Calculated properties

orthorhombic ordered Ga0.5Al1.5NSb in Cmm2 / DFT (r2SCAN) / cell volume per atom 18.8 Å³ per atom
monoclinic Au6 Bi3 Se1 Te2 in Cm / DFT-PBEsol / cell volume per atom 23.7 Å³ per atom
rhombohedral ordered CdS0.25Se0.25Te0.5 in R3m / PET-MAD-S 1.6 (machine-learned potential) / cell volume per atom 31.0 Å³ per atom
wurtzite InP in P63mc / PET-OMAD-S (machine-learned potential) / cell volume per atom 25.4 Å³ per atom; vs observed: InP (F-43m): volume = 25.27 Å³/atom (diffraction)
tetragonal Bi1 H1 Mg1 Pb1 in P4/nmm / DFT (r2SCAN) / calculated energy band gap 0.00 eV
tetragonal Ga2 Hf1 Mg1 in P4/mmm / TASK / density of electronic states g(E) within roughly 0.2 eV on either side of the Fermi level 0.278 states/eV per atom / average electron speed at the Fermi level 8.165 10⁵ m/s
monoclinic Al1 Zn4 in C2/m / PET-MAD-S 1.6 (machine-learned potential) / arithmetic mean of the Voigt and Reuss shear moduli 19.23 GPa / Young's modulus (Voigt–Reuss–Hill average) 52.91 GPa / ν_VRH 0.375 / polycrystalline longitudinal elastic wave velocity vl 3.845 km s⁻¹ / transverse sound velocity vt of the polycrystalline aggregate 1.717 km s⁻¹ / elastic Debye temperature θD 235.5 K
trigonal Cd1 Mg3 O6 Zn2 in P3m1 / DFT-PBEsol / hole effective mass (harmonic mean over directions) 0.785 mₑ
fluorite-type SrCl2 in Fm-3m, -1.5% biaxial strain in the (001) plane / GW (G0W0@PBE) / calculated energy band gap 7.64 eV; vs observed: unstrained SrCl2 (Fm-3m): band gap = 7.5 eV
rhombohedral Cl2 Cu1 K1 in R-3m, ε_biax = +2% in the (0001) plane / WC / calculated lowest direct bandgap 3.522 eV
tetragonal Ba4 Cl1 Sb1 Te2 in I4/mmm / PET-MAD-S 1.6 (machine-learned potential) (remark: without LO-TO splitting) / ω_max(Γ) 120 1/cm
AgAlTe2 in I-42d / HSEsol / calculated lowest direct bandgap 1.953 eV; vs observed: band gap = 2.35 eV (chalcopyrite)